When B1 MgTe (under 3 GPa) is calculated with r²SCAN0, the computed E_g (direct) is 4.302 eV. In experiments on MgTe (F-43m) at ambient pressure, the band gap is 3.6 eV.

When HfZrSi2O8 (C2/m) is calculated with WC, the computed E_g (direct) is 1.385 eV.

We ran PBEsol0 on BiCsO2 (No. 15) and found that its computed E_g (direct) is 4.053 eV.

We ran HSE06 on HfSe4Zr (No. 164) (biaxially strained by +2% in the (0001) plane) and found that its computed E_g (direct) is 1.571 eV.

We ran PBE0 on GeN8Si5 (No. 6) ((100)-plane biaxial strain: -3.6%, cell clamped out of plane) and found that its computed E_g (direct) is 7.054 eV.

We ran HSE06@PBE on AlBa2O6Ta (No. 123) (biaxially strained by -1% in the (100) plane) and found that its computed E_g (direct) is 3.079 eV.

We ran r2SCAN on 4H-SZn (initial symmetry P63mc, configuration 2) and found that its computed E_g (direct) is 2.770 eV. Experimentally, it has a band gap of 3.85 eV (4H).

When K2Te3 (Pnma) is calculated with mBJ, the computed E_g (direct) is 1.326 eV.

When Al2O6SrTi (No. 155) (under 5 GPa) is calculated with HSE06, the computed E_g (direct) is 3.176 eV.

When GaN (No. 42) is calculated with PBE0@PBE, the computed E_g (direct) is 3.553 eV. As measured, GaN (2H, P63mc) has a band gap of 3.39 eV (300 K).

When BaO6PbZr2 (No. 25) is calculated with PBE0@PBE, the computed E_g (direct) is 5.782 eV.

When MnS3Sb (No. 148) (biaxially strained by -1.6% in the (0001) plane) is calculated with HSE06, the computed E_g (direct) is 1.094 eV and the maximum site-projected spin moment is 3.329 μ_B.